Calculated properties

According to r2SCAN meta-GGA, In-site Pb (PbIn) (site 2 of 2) in Sc3In2AlN6 [#38] (12.5% Pb doping) has a computed widest band gap in the vicinity of the Fermi level of 1.353 eV and a computed energy of the lowest unoccupied state relative to the highest occupied state of 0.000 eV.
According to SCAN0, Al-site Sn (SnAl) (site 1 of 2) in In3Al2P5 [#8] (1 out of 6) (remark: doubtful: the k-mesh, or the interpolation on it, may be too coarse) has a computed widest band gap in the vicinity of the Fermi level of 0.914 eV, a total magnetic moment per cell of 1 μB and a maximum local spin moment of 0.159 μB. Measurements on In3Al2P5 (alloy, P63mc) find a band gap of 2.23 eV (nanostructure, 300 K, photoluminescence).
At the BEEF-vdW level, PtAg5 [C2/m] (remark: doubtful: it includes the strain energy of another functional's geometry) shows an enthalpy of formation of 0.0 eV/atom.
At the GGA-PBEsol level, a (100)-oriented surface of MgGa2SiN4 [#121] (11.4 Å thick) shows an electron affinity of 5.8 eV.
At the SOGGA level, a neutral In vacancy (VIn) (site 7 of 7) in In7GaAs5Sb3 [#6] (pure-element reservoirs, 32-atom supercell) (remark: doubtful: it includes the strain energy of another functional's geometry) shows an energy of formation of 2.5 eV.
At the GGA-PBEsol level, V4InC2As [#187] shows a lowest zone-center optical phonon frequency (negative if imaginary) of 79.58 cm⁻¹.
According to HISS, the (100) surface of Tl2MnSnTe4 [I-42m] (12.6 Å film) (remark: not the ground state) has a VBM depth below vacuum of 6.0 eV.
According to N12, H2MnOCl2 [#62] has a maximum local spin moment of 4.441 μB.
According to GGA-PBEsol, W substituting for Nb (14-fold site) in Nb8N [P42/mnm] (1 in 32) has a N(E) within ~0.4 eV of E_F of 0.835 states/eV per atom.
According to MACE-MPA-0 (machine-learned potential), a (11-20)-oriented surface of CoCuAl5 [#160] (7.0 Å thick) has a surface energy per unit area of 1.2 J m⁻².
According to PBEsol+DMFT, the (100) surface of FePt2Ni [I-4m2] (3.7 Å film) has a largest screened d-shell local moment in the paramagnetic phase of 2.940 μB and a largest instantaneous d-shell magnetic moment of 3.047 μB.
At the r2SCAN+D3(BJ) level, Se-site As (AsSe) (site 3 of 5) in HfSn4Se10 [#164] (1 out of 30) shows a unit-cell edge length a of 3.819 Å, a length of lattice vector c of 30.68 Å, a ⟨d_NN⟩ (dopant site, 3-fold coordination) of 2.688 Å and a relative variation of the volume per atom of -1.015 %.
According to r2SCAN meta-GGA, Ti-site Zr (ZrTi) in a sheet of TiCl2 (1 out of 12) has an electron affinity of 3.3 eV.
According to r2SCAN meta-GGA, Al-site Si (SiAl) in TaPt6Al [#123] (1 out of 4) has a N(E) within ~0.4 eV of E_F of 0.327 states/eV per atom.
According to r2SCAN meta-GGA, a (0001)-oriented surface of RhAl3 [#194] (15.5 Å thick) has a work function Φ of 4.0 eV.
According to MS1, Fe4AlSi3 [P4/mmm] has a N(E) within ~0.4 eV of E_F of 0.297 states/eV per atom.
According to MACE-MPA-0 (machine-learned potential), a neutral Cl vacancy (VCl) in K4MnCl6 [#229] (pure-element reservoirs, 44-atom supercell) has an energy of formation of 2.8 eV.
At the GGA-PBEsol level, AgGe2As3 [#9] shows a V/N of 24 Å^3/atom.
According to r2SCAN meta-GGA, CdSiPAs [#24] has a unit-cell edge length a of 5.762 Å, a unit cell dimension b of 5.843 Å and a length of lattice vector c of 10.71 Å.
According to SG4, a (110)-oriented surface of MgRuIn2 [#63] (9.7 Å thick) (remark: doubtful: it includes the strain energy of another functional's geometry) has a surface energy per unit area of 1.3 J m⁻².
According to vdW-DF-cx, YSeF [#194] has a computed bandgap of 1.8 eV.
At the r2SCAN meta-GGA level, the (110) surface of Sr4SSe3 [P2/c] (11.0 Å film) shows a VBM depth below vacuum of 4.9 eV.
According to HSE06 hybrid DFT, a neutral In self-interstitial (In_i) in In2Ga6N7Sb [#6] (calculated in a cell of 32 atoms) has a N(E) within ~0.4 eV of E_F of 0.076 states/eV per atom.
At the DFT-LDA level, Nb3Se2 [#139] shows an enthalpy of formation of -0.7 eV/atom.